| Compound | Symmetry | Case | Functional | Remark | Result | observed |
|---|---|---|---|---|---|---|
| ordered Hf₀.₂₅Zr₀.₇₅TiN | #6 | neutral N vacancy (next to 4 Ti and 2 Zr), 24-atom simulation cell | r²SCAN | - | mean radial shift ⟨Δr⟩ of the defect's first neighbours (negative if inward) 0.055 angstrom; largest displacement of a host atom 0.109 angstrom | - |
| SrCaAg | C2/m | (110) surface, 16.1 Å film | GGA-PBEsol | - | average nearest-neighbour interatomic distance 3.070 angstrom; slab thickness d between the centres of the outermost atoms 15.14 angstrom; closest atom–atom distance 2.894 angstrom | - |
| Bi₂AsS | #166 | (112̄0)-oriented surface, d_slab = 4.0 Å | r²SCAN | - | work function φ 4.1 eV | - |
| Ni₅Pd | #164 | (101̄0)-oriented surface, d_slab = 6.6 Å | SevenNet-0 (machine-learned potential) | - | E_surf 1.7 J/m2 | - |
| BaAl₂S₄ (barium thioaluminate) | #125 | neutral native Al interstitial, 28-atom simulation cell | EV93 | - | total spin magnetic moment of the cell 1 Bohr magnetons; max. atomic spin moment ms 0.111 Bohr magnetons | - |
| CoSn | P63/mmc | (10-10) surface, 6.7 Å film | HSE | - | calculated bandgap 0.0 eV | bulk CoSn (P6/mmm): band gap = 0 eV (metallic, no gap) |
| ZrSn3S4Se4 | C2/m | I substituting for S (next to 2 Sn and 1 Zr), 1 in 8 | r²SCAN+SOC | - | calculated largest gap near EF 0.375 eV; calculated highest occupied to lowest unoccupied eigenvalue gap 0.000 eV | - |
| La₂AsSe | #59 | neutral As vacancy, 32-atom simulation cell | r²SCAN | - | mean radial shift ⟨Δr⟩ of the defect's first neighbours (negative if inward) 0.069 angstrom; largest displacement of a host atom 0.072 angstrom | - |
| ilmenite magnesium titanate | - | - | TASK | - | calculated largest gap near EF 4.653 eV; calculated highest occupied to lowest unoccupied eigenvalue gap 4.653 eV | band gap = 3.7 eV (298 K) |
| Hf3MnN | Cmcm | neutral Hf vacancy (site 1 of 2), 30-atom cell | r²SCAN+rVV10 | doubtful: the cells may be in different spin or electronic states, so their differences needn't come from the stated change | DOS near EF (about ±0.4 eV) 0.704 states/eV per atom | - |
| Cu₄CsSe₃ | #123 | neutral Se vacancy (4-fold site), 32-atom simulation cell | GGA-PBEsol | - | DOS near EF (about ±0.4 eV) 0.398 states/eV per atom | - |
| Al₂Pd₈Hf | #71 | (001)-oriented surface, d_slab = 12.2 Å | r²SCAN | - | calculated bandgap 0.0 eV | - |